[r2SCANh] BTO (space group Pm), Si atom occupying an O lattice site (SiO) (next to 1 Ti), substitution level 1/18 (remark: doubtful: the cell isn't fully relaxed): calculated widest DOS gap near the Fermi level EF = 1.542 eV, calculated energy of the lowest unoccupied state relative to the highest occupied state = 1.225 eV [expt.: undoped BaTiO3 (P4mm): band gap 3.2 eV]
[HSE06 hybrid DFT] Sr2OsH6 (space group Fm-3m): calculated widest DOS gap near the Fermi level EF = 3.679 eV, calculated energy of the lowest unoccupied state relative to the highest occupied state = 3.679 eV
[DFT-LDA] stannite CZGS (space group I-42m), Se atom occupying a Zn lattice site (SeZn), substitution level 1/4: calculated widest DOS gap near the Fermi level EF = 0.343 eV, calculated energy of the lowest unoccupied state relative to the highest occupied state = 0.343 eV [expt.: undoped Cu2ZnGeS4 (stannite, I-42m): band gap 2.25 eV (300 K, direct)]
[DFT (PBEsol)] Na5WNO4 (space group Cmc21): calculated widest DOS gap near the Fermi level EF = 3.131 eV, calculated energy of the lowest unoccupied state relative to the highest occupied state = 3.131 eV
[HSE06 hybrid DFT] α-BaZrP2O8 (space group C2/m), Cl atom occupying an O lattice site (ClO) (site 2 of 3), substitution level 1/32: calculated widest DOS gap near the Fermi level EF = 5.023 eV, calculated energy of the lowest unoccupied state relative to the highest occupied state = 0.792 eV, M_tot per cell = 1 Bohr magnetons, max. atomic spin moment ms = 0.209 Bohr magnetons
[r2SCAN meta-GGA] Mg2Ge2PAs3 (space group C2), Se atom occupying an As lattice site (SeAs) (site 1 of 2), substitution level 1/12: calculated widest DOS gap near the Fermi level EF = 0.993 eV, calculated energy of the lowest unoccupied state relative to the highest occupied state = 0.000 eV
[HSE06 hybrid DFT] copper aluminum telluride, neutral Al-site vacancy (VAl) in a sheet, 36 atoms/cell: calculated widest DOS gap near the Fermi level EF = 1.596 eV, calculated energy of the lowest unoccupied state relative to the highest occupied state = 0.000 eV
[HSE06 hybrid DFT] SrH2O2 (space group Pnma), Ca substituting for Sr, 1 in 8: calculated widest DOS gap near the Fermi level EF = 5.781 eV, calculated energy of the lowest unoccupied state relative to the highest occupied state = 5.781 eV
[r2SCAN meta-GGA] In3Ga2Al3P8 (space group Cm), Cd atom occupying an In lattice site (CdIn) (site 2 of 3), substitution level 1/6: calculated widest DOS gap near the Fermi level EF = 1.470 eV, calculated energy of the lowest unoccupied state relative to the highest occupied state = 0.000 eV
[MN12-SX] trirutile-type magnesium tantalate, Ag atom occupying a Mg lattice site (AgMg), substitution level 1/4 (remark: doubtful: a hybrid seldom loses a moment, so this one has probably kept a false state from its start): calculated widest DOS gap near the Fermi level EF = 2.585 eV, calculated energy of the lowest unoccupied state relative to the highest occupied state = 0.000 eV, M_tot per cell = 0.000 Bohr magnetons, max. atomic spin moment ms = 0.000 Bohr magnetons [expt.: MgTa2O6 (P42/mnm): optical gap 4.28 eV (at an unstated temperature, from the absorption edge in transmission, on a single crystal)]
[HSE06 hybrid DFT] Cd2SnO4 (space group Pbam), Sc substituting for Sn, 1 in 4: calculated widest DOS gap near the Fermi level EF = 1.800 eV, calculated energy of the lowest unoccupied state relative to the highest occupied state = 0.000 eV, M_tot per cell = 1 Bohr magnetons, max. atomic spin moment ms = 0.205 Bohr magnetons
[HSE06 hybrid DFT] KCr3O8 (space group P-1), neutral O-site vacancy (VO) (site 1 of 3), 36 atoms/cell: calculated widest DOS gap near the Fermi level EF = 2.108 eV, calculated energy of the lowest unoccupied state relative to the highest occupied state = 2.108 eV, M_tot per cell = 11 Bohr magnetons, max. atomic spin moment ms = 2.490 Bohr magnetons
[DFT (PBEsol)] AgInSeO5 (space group C2/c), neutral Se-site vacancy (VSe), 32 atoms/cell (remark: doubtful: the moment doesn't fit the electron count, so bands are partly filled on this k-mesh): calculated widest DOS gap near the Fermi level EF = 0.273 eV, calculated energy of the lowest unoccupied state relative to the highest occupied state = 0.000 eV
[DSH] BZO (space group R-3c), Ta atom occupying a Zr lattice site (TaZr), substitution level 1/6: calculated widest DOS gap near the Fermi level EF = 4.950 eV, calculated energy of the lowest unoccupied state relative to the highest occupied state = 0.000 eV [expt.: undoped BaZrO3 (perovskite, Pm-3m): band gap 5.0 eV (powder, optical spectroscopy)]
[HSE06 hybrid DFT] Al4PAsSb2 (space group P3m1): calculated widest DOS gap near the Fermi level EF = 1.066 eV, calculated energy of the lowest unoccupied state relative to the highest occupied state = 1.066 eV
[HSE06 hybrid DFT] Cd3Zn3SeTe5 (space group P1): calculated widest DOS gap near the Fermi level EF = 1.242 eV, calculated energy of the lowest unoccupied state relative to the highest occupied state = 1.242 eV
[HSE06 hybrid DFT] ZnIn2Se4 (space group P-42m): calculated widest DOS gap near the Fermi level EF = 1.830 eV, calculated energy of the lowest unoccupied state relative to the highest occupied state = 1.830 eV [expt.: ZnIn2Se4 (thiogallate, I-4): band gap 1.74 eV (300 K, indirect, optical)]
[DFT-LDA] AgHg2AlS4 (space group I-42m): calculated widest DOS gap near the Fermi level EF = 0.384 eV, calculated energy of the lowest unoccupied state relative to the highest occupied state = 0.384 eV
[HISS] In5Ga3P4As4 (space group R3m): calculated widest DOS gap near the Fermi level EF = 1.140 eV, calculated energy of the lowest unoccupied state relative to the highest occupied state = 1.140 eV
[HSE06 hybrid DFT] stannite Cu2HgSnTe4: calculated widest DOS gap near the Fermi level EF = 0.500 eV, calculated energy of the lowest unoccupied state relative to the highest occupied state = 0.500 eV
[HSE06 hybrid DFT] Mg2CuAs2O8 (space group P-1): calculated widest DOS gap near the Fermi level EF = 4.141 eV, calculated energy of the lowest unoccupied state relative to the highest occupied state = 4.141 eV, max. atomic spin moment ms = 0.770 Bohr magnetons
[HSE06 hybrid DFT] palmierite-type strontium orthovanadate, Ca atom occupying a Sr lattice site (Ca_Sr) (6-fold site), substitution level 1/12: calculated widest DOS gap near the Fermi level EF = 5.271 eV, calculated energy of the lowest unoccupied state relative to the highest occupied state = 5.271 eV [expt.: undoped Sr3V2O8 (R-3m): band gap 3.45 eV (powder, 295 K, UV-visible diffuse reflectance)]
[HSE06 hybrid DFT] RbSbTe2 (space group R3m): calculated widest DOS gap near the Fermi level EF = 1.083 eV, calculated energy of the lowest unoccupied state relative to the highest occupied state = 1.083 eV
[HSE06 hybrid DFT] RbVP2S7 (space group C2), Br substituting for S (site 2 of 4), 1 in 28 (remark: doubtful): calculated widest DOS gap near the Fermi level EF = 1.449 eV
[PBE0-1/3] AgBi3O4Br2 (space group Amm2), Ge atom occupying a Bi lattice site (GeBi) (site 2 of 3), substitution level 1/9: calculated widest DOS gap near the Fermi level EF = 3.075 eV, calculated energy of the lowest unoccupied state relative to the highest occupied state = 3.075 eV, M_tot per cell = 1 Bohr magnetons, max. atomic spin moment ms = 0.370 Bohr magnetons
[HSE03] Li4CdP2 (space group R-3m), neutral P-on-Cd antisite, 28-atom cell: calculated widest DOS gap near the Fermi level EF = 0.439 eV, calculated energy of the lowest unoccupied state relative to the highest occupied state = 0.439 eV, M_tot per cell = 0.998 Bohr magnetons, max. atomic spin moment ms = 0.162 Bohr magnetons
[RS-DDH] ZnBiInS4 (space group Imma): calculated widest DOS gap near the Fermi level EF = 1.264 eV, calculated energy of the lowest unoccupied state relative to the highest occupied state = 1.264 eV
[mBEEF] Cs4BeP2 (space group R-3m), neutral Cs-site vacancy (VCs) (11-fold site), 28 atoms/cell: calculated widest DOS gap near the Fermi level EF = 1.400 eV, calculated energy of the lowest unoccupied state relative to the highest occupied state = 0.000 eV
[r2SCAN meta-GGA] magnesium orthogermanate (space group Fd-3m), Bi atom occupying a Ge lattice site (BiGe), substitution level 1/8: calculated widest DOS gap near the Fermi level EF = 1.995 eV, calculated energy of the lowest unoccupied state relative to the highest occupied state = 0.563 eV [expt.: Mg2GeO4 (spinel, Fd-3m): optical gap 5.1 eV (film, spectroscopic ellipsometry)]
[r2SCAN+D3(BJ)] CdAt3 (space group C2), neutral At-site vacancy (VAt) (site 3 of 4), 32 atoms/cell: calculated widest DOS gap near the Fermi level EF = 0.776 eV, calculated energy of the lowest unoccupied state relative to the highest occupied state = 0.625 eV
[HSE06 hybrid DFT] ScAlNb2O8 (space group Cm): calculated widest DOS gap near the Fermi level EF = 4.956 eV, calculated energy of the lowest unoccupied state relative to the highest occupied state = 4.956 eV
[DD-RSH-CAM] Rb2Cd2OSe2 (space group C2/m), P substituting for Se, 1 in 8 (remark: doubtful): calculated widest DOS gap near the Fermi level EF = 1.530 eV